Simulation summary

We ran r²SCAN+SOC on InGaAl6N8 in P3m1 and found that its cell volume per atom is 11.1 A^3/atom. When CeFeGe3 in I4mm (uniaxially strained by -1% along [001]) is calculated with GGA-PBEsol, the cell volume per atom is 17.5 A^3/atom. When MgMoPt6 in P4/mmm is calculated with r²SCAN, the cell volume per atom is 15.2 A^3/atom. We ran HSE on MgPtZnIn in F-43m and found that its cell volume per atom is 17.2 A^3/atom. When α-PtO2 in P6_3mc is calculated with rev-vdW-DF2, the cell volume per atom is 12.0 A^3/atom. When BaPdNiSi in R3m is calculated with LDA, the cell volume per atom is 20.1 A^3/atom. When CdRhNiSn in F-43m is calculated with MACE-MPA-0 (machine-learned potential), the cell volume per atom is 16.2 A^3/atom. When BeZn3O4 in I-42m (external pressure of 7.5 GPa) is calculated with HSE, the cell volume per atom is 9.9 A^3/atom. When In2AlN3 in P3m1 (external pressure of 15 GPa) is calculated with HSE, the cell volume per atom is 12.7 A^3/atom. When Cd3Ga3Sb3SeS2 in Cm is calculated with SevenNet-0 (machine-learned potential), the cell volume per atom is 28.9 A^3/atom. We ran r²SCAN on Sc3InYN5 in Imm2 and found that its cell volume per atom is 12.3 A^3/atom. We ran PET-OMAD-S (machine-learned potential) on Ca4CdTe5 in I4/mmm and found that its cell volume per atom is 30.4 A^3/atom. We ran r²SCAN on TiAu3 in I4/mmm and found that its cell volume per atom is 17.0 A^3/atom. We ran PET-OMAD-S (machine-learned potential) on defect chalcopyrite HgAl2Te4 and found that its cell volume per atom is 31.6 A^3/atom. When Nb5In in P4/mmm is calculated with r²SCAN+D3(BJ)-ATM, the cell volume per atom is 18.4 A^3/atom. We ran r²SCAN on chalcopyrite BeSnP2 and found that its cell volume per atom is 19.9 A^3/atom. We ran PET-OMat-S (machine-learned potential) on CeCoGe3 in I4mm (uniaxially strained by +1% along [100]) and found that its cell volume per atom is 18.3 A^3/atom. In the lab, unstrained CeCoGe3 (I4mm) shows a volume of 18.34 Å³/atom (diffraction). We ran LDA on Rb3ClBr2 in P-3m1 and found that its cell volume per atom is 35.5 A^3/atom. We ran SCAN on BaSr3H4As4 in Imm2 and found that its cell volume per atom is 24.6 A^3/atom. When Sr3Ga2O6 in I4/mmm is calculated with LDA, the cell volume per atom is 13.1 A^3/atom. We ran GGA-PBEsol on Na2PdClBr3 in Amm2 and found that its cell volume per atom is 26.5 A^3/atom. When HfCu in Pmma is calculated with PET-OMAD-S (machine-learned potential) (remark: doubtful), the cell volume per atom is 16.4 A^3/atom. When BaAg2Sn2 in I4/mmm ((100) in-plane biaxial strain of -0.75%) is calculated with r²SCAN, the cell volume per atom is 26.8 A^3/atom. In experiments on unstrained BaAg2Sn2 (I4/mmm), the volume is 26.26 Å³/atom (diffraction). We ran EAM (force field) on Ta3Mo2 in R-3m and found that its cell volume per atom is 17.0 A^3/atom.